How well do first-principles methods describe PbC2O4·2H2O (Pnma)?

### Volume
| source | value | notes |
|---|---|---|
| r2SCAN+rVV10 | 10.42 Å³/atom | calculated |
| measured | 10.96 Å³/atom | 296 K, diffraction |